First-principles data

At the DFT-PBE level, zinc-blende InP (F-43m) shows a G_Hill of 31.33 GPa, a Hill-averaged Young's modulus of 79.94 GPa, an elastic stiffness c11 of 86.83 GPa, an elastic stiffness c12 of 45.71 GPa and an elastic stiffness c44 of 41.55 GPa. Experimentally, InP (F-43m) has a shear modulus of 33 GPa, a Young's modulus of 89 GPa, a C11 of 101.1 GPa (298 K), a C12 of 57.6 GPa (cubic ZnS structure) and a C44 of 46 GPa.
At the PET-OMat-S (machine-learned potential) level, L12 PdNi3 (Pm-3m) shows a G_Hill of 79.97 GPa, a Hill-averaged Young's modulus of 210.1 GPa, an elastic stiffness c11 of 255.4 GPa, an elastic stiffness c12 of 153.9 GPa, an elastic stiffness c44 of 108.5 GPa and a VRH Poisson's ratio of 0.314.
According to MACE-MPA-0 (machine-learned potential), Sr4As2O (I4/mmm) has a G_Hill of 28.78 GPa, a Hill-averaged Young's modulus of 72.03 GPa, an elastic stiffness c11 of 101.2 GPa, an elastic stiffness c12 of 23.85 GPa, an elastic stiffness c13 of 26.01 GPa and an elastic stiffness c33 of 81.70 GPa.
At the DFT-r2SCAN level, ScF3 (Pm-3m) shows a G_Hill of 43.44 GPa, a Hill-averaged Young's modulus of 112.9 GPa, an elastic stiffness c11 of 254.5 GPa, an elastic stiffness c12 of 13.42 GPa and an elastic stiffness c44 of 18.29 GPa.
At the SevenNet-0 (machine-learned potential) level, CaHgOS (P63mc) shows a G_Hill of 28.06 GPa, a Hill-averaged Young's modulus of 74.04 GPa, an elastic stiffness c11 of 103.1 GPa, an elastic stiffness c12 of 50.83 GPa, an elastic stiffness c13 of 46.68 GPa and an elastic stiffness c33 of 120.7 GPa.
At the SevenNet-0 (machine-learned potential) level, SrCaHf2O6 (P4/mmm) shows a G_Hill of 90.15 GPa, a Hill-averaged Young's modulus of 229.2 GPa, an elastic stiffness c11 of 341.8 GPa, an elastic stiffness c12 of 82.05 GPa, an elastic stiffness c13 of 79.78 GPa and an elastic stiffness c33 of 338.4 GPa.
According to MACE-MPA-0 (machine-learned potential), RhIrO4 (Cmmm) has a G_Hill of 73.39 GPa and a Hill-averaged Young's modulus of 198.1 GPa.
According to PET-OMAD-S+D3(BJ) (machine-learned potential), Li3As (P6/mmm) has a G_Hill of 13.30 GPa, a Hill-averaged Young's modulus of 34.49 GPa, an elastic stiffness c11 of 78.36 GPa, an elastic stiffness c12 of 12.33 GPa, an elastic stiffness c13 of -3.56 GPa and an elastic stiffness c33 of 87.20 GPa.
According to PET-OMat-S (machine-learned potential), Nb4FeS8 (F-43m) has a G_Hill of 15.51 GPa, a Hill-averaged Young's modulus of 43.70 GPa, an elastic stiffness c11 of 89.06 GPa, an elastic stiffness c12 of 74.78 GPa, an elastic stiffness c44 of 25.91 GPa and a VRH Poisson's ratio of 0.408.
At the PET-OMAD-S (machine-learned potential) level, Y2Ge2O7 (C2/m) shows a G_Hill of 45.70 GPa, a Hill-averaged Young's modulus of 122.2 GPa, a VRH Poisson's ratio of 0.338, an aggregate compressional wave velocity V_P of 6.302 km/s, a v_t (polycrystal) of 3.120 km/s and a Θ_D (elastic) of 432.7 K.
At the PET-MAD-S 1.6 (machine-learned potential) level, CdMg4SSe4 (Imm2) shows a G_Hill of 17.69 GPa, a Hill-averaged Young's modulus of 47.43 GPa, a VRH Poisson's ratio of 0.341, an aggregate compressional wave velocity V_P of 4.538 km/s, a v_t (polycrystal) of 2.232 km/s and a Θ_D (elastic) of 251.7 K.
According to rev-vdW-DF2, GaAlAsSb (R3m) has a G_Hill of 31.33 GPa, a Hill-averaged Young's modulus of 78.43 GPa, an elastic stiffness c11 of 97.25 GPa, an elastic stiffness c12 of 31.90 GPa, an elastic stiffness c13 of 26.00 GPa and an elastic stiffness c33 of 112.0 GPa.